How well do first-principles methods describe CoV2O6·2H2O (Pnma)?

Volume
- lab: 11.77 Å³/atom (273 K, diffraction)
- lab: 11.75 Å³/atom (293 K, diffraction)
- calculated, r²SCAN+U: 11.75 Å³/atom